{"formula": "hafnium diselenide", "case": "sheet", "xc": "LAK", "ionization energy [eV]": 6.08}
{"formula": "rhombohedral BaTiO3", "sg": "R3m", "case": "+1.5% biaxial strain in the (0001) plane", "xc": "rigid-ion Morse (force field)", "remark": "doubtful", "atomic volume [Å³/atom]": 13.1, "observed": "unstrained BaTiO3 (R3m): volume 12.84 Å³/atom (diffraction)"}